Crystal, Symmetry, observed, Functional, Result
YTeSe2O, P4/nmm, -, MACE-MPA-0 (machine-learned potential), elastic stiffness c44 15.70 GPa; Voigt-Reuss-Hill Poisson ratio ν_VRH 0.301; longitudinal sound velocity v_l (polycrystalline) 3.824 km/s; S-wave velocity of the polycrystalline material 2.040 km/s; Θ_D (elastic) 238.6 K
Pb3ZnSTe3, R3m, -, LDA, elastic stiffness c44 -0.88 GPa
KNa2Cl3, P-3m1, -, PET-OMAD-S (machine-learned potential), elastic stiffness c44 17.06 GPa; Voigt-Reuss-Hill Poisson ratio ν_VRH 0.255; longitudinal sound velocity v_l (polycrystalline) 4.303 km/s; S-wave velocity of the polycrystalline material 2.466 km/s; Θ_D (elastic) 280.3 K
CrFe5Tl2, I4/mmm, -, PET-OMat-S (machine-learned potential), elastic stiffness c44 54.33 GPa; Voigt-Reuss-Hill Poisson ratio ν_VRH 0.333; longitudinal sound velocity v_l (polycrystalline) 3.640 km/s; S-wave velocity of the polycrystalline material 1.821 km/s; Θ_D (elastic) 247.8 K
CsIF2, P6_3/mmc, -, PBEsol, elastic stiffness c44 -0.87 GPa
RuAl2, Fm-3m, "RuAl2 (orthorhombic TiSi2 type, Fddd): Debye temperature = 520 K (ceramic, from elastic constants, ultrasonic pulse echo)", PBEsol, elastic stiffness c44 41.82 GPa; Voigt-Reuss-Hill Poisson ratio ν_VRH 0.358; longitudinal sound velocity v_l (polycrystalline) 6.035 km/s; S-wave velocity of the polycrystalline material 2.837 km/s; Θ_D (elastic) 374.6 K
PdPtAuZn, I4/mmm, -, PET-OMAD-S (machine-learned potential), elastic stiffness c44 77.17 GPa; Voigt-Reuss-Hill Poisson ratio ν_VRH 0.378; longitudinal sound velocity v_l (polycrystalline) 3.951 km/s; S-wave velocity of the polycrystalline material 1.751 km/s; Θ_D (elastic) 239.6 K
Cs2SrF4, I4/mmm, -, SevenNet-l3i5 (machine-learned potential), elastic stiffness c44 9.74 GPa; Voigt-Reuss-Hill Poisson ratio ν_VRH 0.282; longitudinal sound velocity v_l (polycrystalline) 3.346 km/s; S-wave velocity of the polycrystalline material 1.843 km/s; Θ_D (elastic) 209.3 K
Nb8Cu, I4/mmm, -, SevenNet-0 (machine-learned potential), elastic stiffness c44 12.11 GPa; Voigt-Reuss-Hill Poisson ratio ν_VRH 0.454; longitudinal sound velocity v_l (polycrystalline) 4.662 km/s; S-wave velocity of the polycrystalline material 1.357 km/s; Θ_D (elastic) 176.6 K
KLaSSe, R3m, -, MACE-MPA-0 (machine-learned potential), elastic stiffness c44 16.36 GPa; Voigt-Reuss-Hill Poisson ratio ν_VRH 0.246; longitudinal sound velocity v_l (polycrystalline) 3.868 km/s; S-wave velocity of the polycrystalline material 2.244 km/s; Θ_D (elastic) 235.5 K
Co4PdPt3, P-6m2, -, MACE-MPA-0 (machine-learned potential), elastic stiffness c44 75.24 GPa; Voigt-Reuss-Hill Poisson ratio ν_VRH 0.315; longitudinal sound velocity v_l (polycrystalline) 4.835 km/s; S-wave velocity of the polycrystalline material 2.514 km/s; Θ_D (elastic) 350.5 K
Ge, P43212, "Ge (Fd-3m): Poisson's ratio = 0.28, longitudinal speed of sound = 5400 m/s, transverse speed of sound = 3.26 km/s; Ge (diamond, Fd-3m): Knoop hardness = 800 kgf/mm² (298 K); Ge (phase not stated): Debye temperature = 377 K (150 K, calorimetric)", Tersoff (force field), elastic stiffness c44 22.91 GPa; Voigt-Reuss-Hill Poisson ratio ν_VRH 0.229; empirically estimated Vickers hardness 3.326 GPa; longitudinal sound velocity v_l (polycrystalline) 3.363 km/s; S-wave velocity of the polycrystalline material 1.995 km/s; Θ_D (elastic) 235.5 K
BeHgSnSe4, I-4, -, PET-OMAD-S (machine-learned potential), elastic stiffness c44 29.66 GPa; Voigt-Reuss-Hill Poisson ratio ν_VRH 0.275; longitudinal sound velocity v_l (polycrystalline) 3.215 km/s; S-wave velocity of the polycrystalline material 1.790 km/s; Θ_D (elastic) 202.4 K
Sc2FeAl4Si2, I4/mmm, -, SevenNet-l3i5 (machine-learned potential), elastic stiffness c44 36.52 GPa; Voigt-Reuss-Hill Poisson ratio ν_VRH 0.314; longitudinal sound velocity v_l (polycrystalline) 6.791 km/s; S-wave velocity of the polycrystalline material 3.538 km/s; Θ_D (elastic) 461.0 K
CaPt2ZnGe, P4/nmm, -, PET-OMat-S (machine-learned potential), elastic stiffness c44 35.01 GPa; Voigt-Reuss-Hill Poisson ratio ν_VRH 0.387; longitudinal sound velocity v_l (polycrystalline) 3.672 km/s; S-wave velocity of the polycrystalline material 1.579 km/s; Θ_D (elastic) 199.5 K
CaMnRhP2, I-4m2, -, MACE-MPA-0 (machine-learned potential), elastic stiffness c44 58.20 GPa; Voigt-Reuss-Hill Poisson ratio ν_VRH 0.215; longitudinal sound velocity v_l (polycrystalline) 5.515 km/s; S-wave velocity of the polycrystalline material 3.324 km/s; Θ_D (elastic) 437.6 K